Simulation summary

PET-OMAD-S+D3(BJ) (machine-learned potential) run on CaZrSeO6 (P312), ε_biax = -0.8% in the (11-20) plane finished: volume = 12.4 Å3/atom
PBEsol run on Rh-Cd compound Rh7Cd (Fm-3m) finished: ΔHf = 0.06 eV atom⁻¹
r2SCAN run on cesium sodium phosphide CsNa2P (Pmmn) finished: conduction-band effective mass = 0.17 m₀
r2SCAN run on Cd-Mn-Pd compound Cd4MnPd5 (P4/mmm) (remark: not the ground state) finished: volume = 16.5 Å3/atom
HSE06 run on barium calcium titanium oxide Ba3CaTi4O10 (I4/mmm) finished: magnetic moment = 0.02 μB/atom
r2SCAN run on W-Mo compound WMo11 (Immm) finished: distance from W to its farthest first-shell neighbor = 2.735 Å
r²SCANh run on CuSiF6 (P-31c) finished: magnetic moment = 0.12 μB/atom
BEEF-vdW run on lanthanum molybdenum carbide La2Mo2C3 (C2/m) finished: theoretical bandgap = 0.00 eV
MACE-MPA-0 (machine-learned potential) run on cesium titanium oxide Cs4TiO4 (C2/m) (remark: doubtful: it relaxed to a cell whose proportions differ from the given one's by over 8%) finished: wavenumber of the lowest-lying optical phonon at the Brillouin zone centre (negative if imaginary) = -209.1 cm^-1
PBEsol run on scandium silver copper fluoride ScAgCu2F8 (I-4), ε_biax = +3.6% in the (001) plane finished: largest local magnetic moment (spin contribution) = 0.673 μ_B, strain energy per atom = 15.72 meV atom⁻¹, direction-averaged in-plane stress σip (positive for tension) = 5.609 GPa
BEEF-vdW run on Ag-Cu-Ga compound Ag3Cu3Ga2 (Pmmm) finished: volume = 15.7 Å3/atom
HSE06 run on rocksaline MgWN2, (0001) biaxial strain, ε∥ = +2%, ε⊥ = 0 finished: theoretical bandgap = 1.18 eV
r2SCAN run on scheelite-type BaMoO4, uniaxial [100] strain of -1.5% finished: volume = 16.7 Å3/atom [experiment: unstrained BaMoO4 (I41/a): volume 16.67 Å³/atom (298 K, diffraction)]
r²SCAN+rVV10 run on Ta-Co-Ir-Al compound TaCoIrAl5 (P2), P2 ordered phase finished: mean density of states in a window of roughly ±0.4 eV centred on EF = 0.478 states/eV per atom, energy relative to the Pmm2 ordering = 45.09 meV atom⁻¹
PBEsol run on La-Au-Zn compound LaAuZn (Pnma), in the CaAuZn lattice finished: mean density of states in a window of roughly ±0.4 eV centred on EF = 0.657 states/eV per atom
PBEsol run on Ta3WAs4 (Pm) finished: mean density of states in a window of roughly ±0.4 eV centred on EF = 0.409 states/eV per atom, energy relative to the Cc ordering = -1.793 meV atom⁻¹
DD-r²SCANH run on gallium niobium oxide GaNbO4 (Pnc2) finished: theoretical min. direct gap = 5.244 eV
AM05 run on Mn-Co-Al compound MnCoAl (I4mm) finished: mean density of states in a window of roughly ±0.2 eV centred on EF = 1.073 states/eV per atom, Fermi-surface average of vF = 1.967 10⁵ m/s, spin polarization near the Fermi level = 40.03 %, largest local magnetic moment (spin contribution) = 1.784 μ_B
r2SCAN run on MgCdSi2As4 (I-4) finished: wavenumber of the lowest-lying optical phonon at the Brillouin zone centre (negative if imaginary) = 65.36 cm^-1
LDA run on MgHg3Se3Te (Pmm2) finished: R at 589 nm = 46.42 %, n at 589 nm = 3.972, imaginary refractive index (589 nm) = 2.222, n at 193 nm = 1.180, imaginary refractive index (193 nm) = 1.537
HSE06 run on Ca2MoO5 (C2) finished: lattice parameter along the a axis = 10.49 Å, unit cell dimension b = 4.355 Å, unit-cell edge length c = 6.442 Å, crystal density = 3.504 g cm⁻³, mean nearest-neighbor separation = 1.944 Å, β (conventional cell) = 124.4 degrees
r2SCAN run on hafnium zirconium boride HfZrB (P2/m) finished: lattice parameter along the a axis = 5.518 Å, unit cell dimension b = 3.181 Å, unit-cell edge length c = 11.47 Å, crystal density = 9.373 g cm⁻³, mean nearest-neighbor separation = 2.477 Å, β (conventional cell) = 99.03 degrees
r2SCAN run on Te2SeSO8 (Cm), uniaxially strained by -2.4% along [100], zero transverse strain finished: hole effective mass (harmonic mean over directions) = 3.351 m₀, strain energy per atom = 3.082 meV atom⁻¹, uniaxial stress σ (positive in tension) = -2.346 GPa
HSE06 run on AuPTe (Cm), uniaxial [010] strain of +2.4% finished: mean density of states in a window of roughly ±0.2 eV centred on EF = 0.211 states/eV per atom